Sn2PbBaO6 (P4/mmm, no. 123) by PBE (remark: without LO-TO splitting) => highest-frequency Γ mode without LO–TO splitting 681 1/cm
Ba2AlNbO6 (Fm-3m) by PBE+D3(BJ) (remark: without LO-TO splitting) => highest-frequency Γ mode without LO–TO splitting 751 1/cm
Ge2Y2Te5 (P-3m1, no. 164), under biaxial strain of -0.75% in the (0001) plane by rVV10 (remark: without LO-TO splitting) => highest-frequency Γ mode without LO–TO splitting 185 1/cm
Sn3CaBa2O9 (Amm2, no. 38) by MACE-MPA-0 (machine-learned potential) (remark: without LO-TO splitting) => highest-frequency Γ mode without LO–TO splitting 714 1/cm
chalcopyrite magnesium silicon arsenide by PBE (remark: without LO-TO splitting) => highest-frequency Γ mode without LO–TO splitting 377 1/cm
MgOsYSc (F-43m, no. 216) by PET-MAD-S 1.6 (machine-learned potential) (remark: without LO-TO splitting) => highest-frequency Γ mode without LO–TO splitting 293 1/cm
aluminum oxide (R3m, no. 160), uniaxial strain ∥ [0001]: +2.4%, transverse dimensions constant by rigid-ion Morse (force field) (remark: without LO-TO splitting) => highest-frequency Γ mode without LO–TO splitting 868 1/cm [experiment: unstrained Al2O3 (corundum, R-3c): highest zone-centre phonon 751 cm⁻¹ (ceramic, Raman backscattering)]
ordered Sc0.75Al0.25N (I4/mmm, no. 139), under biaxial strain of +0.5% in the (001) plane by r2SCAN (remark: without LO-TO splitting) => highest-frequency Γ mode without LO–TO splitting 621 1/cm
Al2IrLi (Fm-3m, no. 225), fixed LiIrGa2 cell by MACE-MPA-0 (machine-learned potential) (remark: without LO-TO splitting) => highest-frequency Γ mode without LO–TO splitting 424 1/cm
CsCl-type PdMg (Pm-3m, no. 221), +3% [001] uniaxial strain by r2SCAN (remark: without LO-TO splitting) => highest-frequency Γ mode without LO–TO splitting 252 1/cm
AgCaAs (P-62m, no. 189) by PET-MAD-S 1.6 (machine-learned potential) (remark: without LO-TO splitting) => highest-frequency Γ mode without LO–TO splitting 238 1/cm
ZnCaO2 (P-4m2, no. 115), under biaxial strain of +0.75% in the (001) plane by MACE-MPA-0+D3(BJ) (machine-learned potential) (remark: without LO-TO splitting) => highest-frequency Γ mode without LO–TO splitting 475 1/cm
ordered RuGe0.75Si0.25 (R3, no. 146) by PET-MAD-S 1.6 (machine-learned potential) (remark: without LO-TO splitting) => highest-frequency Γ mode without LO–TO splitting 388 1/cm
AgNa3O (Pm-3m, no. 221) by PBEsol (remark: without LO-TO splitting) => highest-frequency Γ mode without LO–TO splitting 343 1/cm
lonsdaleite silicon by SCC-DFTB (tight binding) (remark: without LO-TO splitting) => highest-frequency Γ mode without LO–TO splitting 508 1/cm [experiment: highest zone-centre phonon 516 cm⁻¹ (4-layer polytype, powder, Raman at room temperature)]
Al2Ga2SbBi3 (Pm, no. 6) by MACE-MPA-0 (machine-learned potential) (remark: doubtful: it relaxed to a cell whose proportions differ from the given one's by over 8%; without LO-TO splitting) => highest-frequency Γ mode without LO–TO splitting 230 1/cm